DFT results

Task: estimate the r²SCAN result for NaLaHf2O6 in Cmmm, No. 65.
Answer: computed band gap 3.52 eV

Q: What does PBE give for CdZn11 in Pmm2, No. 25?
A: The lattice constant a is 2.794 Å, the lattice constant b is 13.90 Å, the lattice constant c is 4.838 Å, the density is 7.346 g/cm³, the mean distance to the nearest neighbour is 2.752 Å and the shortest distance from Cd to its first shell of neighbours is 2.791 Å.

Task: estimate the PBEsol result for Sr4Fe4O11 in Cmmm, No. 65 (-2% uniaxial strain along [001]).
Answer: density of states within about 0.4 eV of the Fermi level 0.391 states/eV per atom, spin polarisation near the Fermi level -30.66 %, largest spin moment on one atom 2.717 μB, energy relative to the unstrained cell 3.563 meV/atom and uniaxial stress, positive in tension -4.999 GPa
Experiment gives unstrained Sr4Fe4O11 (Cmmm) an ordered moment of 3.55 μB (for Fe, the largest, as the other Fe site stays paramagnetic).

Task: estimate the PBE+D3(BJ) result for Zr2SSe2Te in P3m1.
Answer: formation energy -1.15 eV/atom